First-principles data

## WMo2VSe8 in P-6m2
PBE+D3(BJ) results
total magnetic moment per atom: 0.07 μB/atom

## hexagonal iron germanide in P6/mmm, in the ferromagnetic phase
r²SCAN results
total magnetic moment per atom: 1.01 μB/atom
expt.: FeGe (B20, P213): saturation moment per atom = 0.5 μB (bulk, field-saturated helimagnet)

## CoPd in P4/mmm
SCAN results
total magnetic moment per atom: 1.16 μB/atom
expt.: CoPd (phase not stated): saturation moment per atom = 1.16 μB

## InVSi2O6 in C2/c
r²SCAN results
total magnetic moment per atom: 0.20 μB/atom

## Sr2RuSnO6 in I4/m
PBE results
total magnetic moment per atom: 0.20 μB/atom

## nickel (Ni) in Im-3m
PBE results
total magnetic moment per atom: 0.56 μB/atom
expt.: Ni (bcc, Im-3m): saturation moment per atom = 0.52 μB (film under 3.5 nm thick on GaAs(001))

## L12 trinickel aluminide, at p = 4 GPa
PBEsol results
total magnetic moment per atom: 0.17 μB/atom
expt.: Ni3Al (L12, Pm-3m) at ambient pressure: saturation moment per atom = 0.0575 μB

## Fe7CoPtNi5 intermetallic in P4mm
PBEsol results
total magnetic moment per atom: 1.65 μB/atom

## zinc-blende MnSe in F-43m
AM05 results
remark: not the ground state
total magnetic moment per atom: 2.46 μB/atom

## KTiOTe in Pmm2, (010) biaxial strain, ε = +2%
r²SCAN results
total magnetic moment per atom: 0.25 μB/atom

## cobalt chloride (CoCl2), two-dimensional structure, uniaxial ε = +4% along the shortest lattice translation
PBE results
total magnetic moment per atom: 1.00 μB/atom

## SrMnSi2 (strontium manganese silicide) in I4/mmm
LDA results
total magnetic moment per atom: 0.48 μB/atom

## Li2NiMn3O8 (lithium nickel manganese oxide) in R-3m
PBE results
remark: not the ground state; doubtful
total magnetic moment per atom: 0.78 μB/atom
expt.: LiNi0.5Mn1.5O4 (cation-ordered cubic spinel, P4332): saturation moment per atom = 0.4571 μB (powder, 2 K, VSM magnetization isotherm)

## Co2PtNi intermetallic in Cmmm, using the Co2PtPd cell parameters
r²SCAN results
total magnetic moment per atom: 1.29 μB/atom

## Cr3Hf2ZrN6 (chromium hafnium zirconium nitride) in Amm2, [010], [100] shear strain component = +4.5%
PBEsol results
total magnetic moment per atom: 0.64 μB/atom

## Ba2VOF6 in Cc
PBE+U results
total magnetic moment per atom: 0.10 μB/atom

## NaHg2NiF7 (sodium mercury nickel fluoride) in Imma
r²SCAN results
total magnetic moment per atom: 0.00 μB/atom

## MnNiAgAl intermetallic in P4mm
LAK results
total magnetic moment per atom: 0.86 μB/atom

## NiCr2Se4 (nickel chromium selenide) in Fd-3m
PBE results
remark: doubtful
total magnetic moment per atom: 0.63 μB/atom

## La2NiO4 in Fmmm, +1.5% shear strain between [110] and [001]
PBE results
total magnetic moment per atom: 0.00 μB/atom

## fluorite PrO2 in Fm-3m, at 4 GPa
LDA results
total magnetic moment per atom: 0.33 μB/atom

## CoAgCu2 intermetallic in Pmm2
LDA results
total magnetic moment per atom: 0.36 μB/atom

## CsFeTiO4 (cesium iron titanium oxide) in Imm2
PBE+U results
total magnetic moment per atom: 0.00 μB/atom

## Co2Ni2Ag intermetallic in R-3m
r²SCAN results
total magnetic moment per atom: 1.02 μB/atom